Calculated properties

Crystal & Symmetry & System & Theory & Remark & Result & observed \\
\hline
Ca2Cu2PAs & P-6m2 & - & PET-OMAD-S (machine-learned potential) & - & minimum optical phonon frequency ω$_{min}$ at the Γ point (imaginary modes negative) 90.29 cm⁻¹ & - \\
Li2 Mg1 Se4 Ti1 & #82 & - & SevenNet-l3i5 (machine-learned potential) & - & elastic stiffness coefficient c$_{44}$ 13.60 GPa; polycrystalline Poisson's ratio ν (Hill average) 0.339; longitudinal wave velocity of the polycrystalline aggregate 3.603 km s⁻¹; S-wave velocity of the polycrystalline material 1.779 km s⁻¹; Debye temperature from elastic wave velocities 201.8 K & - \\
Ag1 Cs2 Li1 O4 Th1 & #8 & - & mTASK & - & average electron effective mass 1.25 m_e & - \\
hcp gold & #194 & - & r²SCAN & without LO-TO splitting & top zone-centre optical mode 138 cm⁻¹ & - \\
Mo2 N3 V1 & #38 & - & GGA-PBEsol & - & bulk elastic modulus 371 GPa & - \\
I6 Ti1 V1 & #162 & - & DFT-LDA & not the ground state; doubtful: it includes the strain energy of another functional's geometry & formation energy from the elements -1.01 eV/atom & - \\
As1 In4 P1 Sb2 & #82 & - & MACE-MPA-0+D3(BJ) (machine-learned potential) & - & V/N 30.6 Å^3/atom & - \\
Ba2 Hg1 Ni1 & #160 & at the lattice parameters of Ba$_2$NiZn & r²SCAN & - & ⟨d$_{NN}$⟩ 2.956 Å; ⟨d$_{NN}$⟩ (Hg site, 3-fold coordination) 2.541 Å & - \\
As1 Lu1 O8 Ta1 Y1 & #119 & - & r²SCAN & - & V/N 13.6 Å^3/atom & - \\
FeB & Cmcm & +1.2% biaxial strain in the (001) plane & r²SCAN & without LO-TO splitting & top zone-centre optical mode 821 cm⁻¹ & - \\
Br6 Li1 Na1 Sn2 & #146 & - & r²SCAN & - & average electron effective mass 0.90 m_e & - \\
cubic potassium hexahydridosilicate & - & - & DFT-LDA & without LO-TO splitting & top zone-centre optical mode 1745 cm⁻¹ & highest zone-centre phonon 1739 cm⁻¹ (powder, Raman) \\
TaCu2Al & P4/mmm & - & GGA-PBEsol & - & elastic stiffness coefficient c$_{13}$ 140.8 GPa; elastic stiffness coefficient c$_{33}$ 220.8 GPa; elastic stiffness coefficient c$_{44}$ 92.34 GPa; isotropically averaged Drude plasma energy 4.531 eV; ω$_p$ (basal plane) 4.288 eV; ħω_p,c 4.981 eV & - \\
C3 Mg2 N6 Zn1 & #12 & - & r²SCAN & - & hole effective mass m$_h$* harmonically averaged over directions 0.995 m_e; mixing enthalpy with respect to R-3m MgCN$_2$ and R-3m ZnCN$_2$ 0.582 meV per atom & - \\
H3 I1 Si1 & #31 & pressure: 4.5 GPa & CHGNet 0.3.0+D3(BJ) (machine-learned potential) & - & V/N 13.5 Å^3/atom & H3 I1 Si1 (P21/c) at ambient pressure: volume 19.59 Å³/atom (diffraction) \\
NbW3 & Immm & - & AM05+SOC & - & D(E) averaged from about 0.2 eV below to about 0.2 eV above E$_F$ 0.373 states/eV per atom; average band velocity magnitude at E$_F$ 7.570 10⁵ m/s & - \\
Mn1 Si1 Y1 & #129 & - & DFT-LDA & - & D(E) averaged from about 0.2 eV below to about 0.2 eV above E$_F$ 0.883 states/eV per atom; spin polarization near E$_F$ -31.13 %; max. atomic spin moment m$_s$ 1.902 Bohr magnetons & - \\
La1 Pt3 & #221 & - & rSCAN & - & D(E) averaged from about 0.2 eV below to about 0.2 eV above E$_F$ 0.544 states/eV per atom & - \\
Cl3 F5 Pd2 & #8 & - & GGA-PBEsol & - & V/N 15.8 Å^3/atom & - \\
calcium nitride hydride & #166 & - & DD-RSH-CAM & - & calculated bandgap 3.59 eV & - \\
Hf1 Nb1 Ta1 & #156 & - & PET-OMat-S (machine-learned potential) & - & V/N 19.5 Å^3/atom & - \\
Gd2 In1 & #194 & - & HISS & - & D(E) averaged from about 0.4 eV below to about 0.4 eV above E$_F$ 0.665 states/eV per atom; spin polarization near E$_F$ 48.03 %; max. atomic spin moment m$_s$ 7.455 Bohr magnetons & - \\
Hf2ZrTe4SSe & Cm & - & BEEF-vdW & - & V/N 30.8 Å^3/atom & - \\
Ba1 H1 O2 V1 & #123 & - & r²SCAN+SOC & - & calculated bandgap 0.00 eV & - \\
Al6 Co4 Nb1 Ta1 & #139 & - & optPBE-vdW & - & V/N 13.4 Å^3/atom & - \\
Al2 In2 P1 Sb3 & #160 & under biaxial strain of -2% in the (0001) plane & GGA-PBEsol & - & minimum optical phonon frequency ω$_{min}$ at the Γ point (imaginary modes negative) 26.28 cm⁻¹ & - \\
La1 Na1 Se2 & #166 & - & MS2 & - & average electron effective mass 0.58 m_e & - \\
Ni2 O6 Sb1 Sc1 & #146 & - & HSE & not the ground state & formation energy from the elements -2.06 eV/atom & - \\
C1 Hf3 N2 & #71 & - & PET-OMAD-S (machine-learned potential) & - & V/N 11.7 Å^3/atom & - \\
Cl6 K1 Mg1 P1 & #149 & - & r²SCAN & - & calculated bandgap 3.43 eV & - \\
K3 La3 S3 Se2 Te1 & #8 & - & r²SCAN & - & V/N 31.8 Å^3/atom & - \\
Cu1 Ru1 V1 Zn1 & #216 & - & MACE-MPA-0 (machine-learned potential) & doubtful: the cell is unstable against strain in DFT & G$_H$ 31.03 GPa; E$_{VRH}$ 87.67 GPa; elastic stiffness coefficient c$_{11}$ 180.2 GPa; elastic stiffness coefficient c$_{12}$ 160.5 GPa; elastic stiffness coefficient c$_{44}$ 63.59 GPa; polycrystalline Poisson's ratio ν (Hill average) 0.412 & - \\